InN$_2$Y (P4/nmm), +0.75% (001) biaxial strain by PBE → out-of-plane strain normal to (001) -0.576 %
Mg$_2$PbSeTe$_2$ (Cm) by r2SCAN (remark: without LO-TO splitting) → highest-frequency Γ mode without LO–TO splitting 284 cm-1
hcp Mg (P63/mmc) by PET-OMAD-S (machine-learned potential) (remark: without LO-TO splitting) → highest-frequency Γ mode without LO–TO splitting 251 cm-1 [experiment: highest zone-centre phonon = 7.23 THz, or 241 cm⁻¹ (hcp, 290 K, Γ3+ mode, from force-constant fit to measured phonon data)]
MoN$_3$TiZr (P3m1) by PBEsol → mass per unit volume 7.473 g/cc, mean NN distance 2.152 Å, unit-cell edge length a 3.068 Å, c 7.553 Å, ⟨d⟩ from the Mo site to its 6 NNs 2.166 Å
AlN$_3$Sc$_2$ (I4/mmm), +1.2% (110) biaxial strain by rev-vdW-DF2 → calculated lowest direct bandgap 0.444 eV
lithium metathioborate (LiBS$_2$) (P3m1), uniaxial strain ∥ [0001]: -1% by r2SCAN (remark: doubtful: the k-points may have missed a band edge, or a crossing of bands) → average electron effective mass 0.40 m_0
RuSn2 (I4/mcm) by PET-OMat-S (machine-learned potential) → formation energy per atom -0.1 eV per atom
VFeNiSi (I-4m2), at 16 GPa by PET-OMat-S (machine-learned potential) → average volume per atom 11 Å3/atom
ordered Sn$_{0.5}$Ge$_{1.5}$SiN$_4$ (Pm), +3% (001) biaxial strain, out-of-plane dimension fixed by PBEsol → average electron effective mass 0.26 m_0
O$_5$SbTa (Pm), -4.5% (001) biaxial strain, out-of-plane dimension fixed by r2SCAN → calculated band gap E$_g$ 2.4 eV
Hg4ZnSe5 (R3m), -2% uniaxial strain along [0001] by PBE → strain energy E$_s$ 2.178 meV atom⁻¹, uniaxial stress (tension positive) -1.162 GPa
cristobalite-like germanium(IV) selenide (I$\bar{4}$2d) by rev-vdW-DF2 → energy relative to the Fdd2 phase -16.00 meV atom⁻¹
ordered K$_3$Ta$_{0.5}$Nb$_{0.5}$Se$_4$ (R3) by r2SCAN → mass per unit volume 3.625 g/cc, mean NN distance 2.752 Å, unit-cell edge length a 11.76 Å, c 13.09 Å, ⟨d⟩ from the Ta site to its 4 NNs 2.408 Å
In$_2$NSb (P4/mmm) by PBEsol → formation energy per atom 0.8 eV per atom
gallium monotelluride (GaTe) (R3m) by PET-OMat-S+D3(BJ) (machine-learned potential) → average volume per atom 30 Å3/atom [experiment: GaTe (C2/m): volume = 29.94 Å³/atom (diffraction)]
Co$_6$Ge$_5$NiZr (P$\bar{6}$m2) by rev-vdW-DF2 (remark: doubtful: it includes the strain energy of another functional's geometry) → formation energy per atom -0.2 eV per atom
In3GaSe4 (P3m1) by r2SCAN+D3(BJ) → average electron effective mass 0.11 m_0
ordered PdSi$_{0.25}$Ge$_{0.75}$ (Pm) by PBE → average volume per atom 16 Å3/atom
PbBi (Fm-3m) by PBE → bulk modulus B 39 GPa
C (Fd-3m), +0.5% biaxial strain in the (111) plane by r2SCAN+D3(BJ) (remark: without LO-TO splitting) → highest-frequency Γ mode without LO–TO splitting 1329 cm-1 [experiment: unstrained C (diamond, Fd-3m): highest zone-centre phonon = 1332 cm⁻¹ (single crystal, Raman)]
C$_5$Hf$_6$N (P$\bar{3}$m1) by SevenNet-0 (machine-learned potential) → lowest optical phonon frequency at Γ (imaginary shown as negative) 59.90 cm-1
BrCs$_2$I$_5$Sn (I4mm) by PET-MAD-S 1.6 (machine-learned potential) → formation energy per atom -1.3 eV per atom
Sn5STe4 (I4/mmm), +1.5% uniaxial strain along [001] by PBE → mean transverse normal strain -0.097 %
GaAlP2 (P-4m2), +1% biaxial strain in the (001) plane by LDA → average volume per atom 20 Å3/atom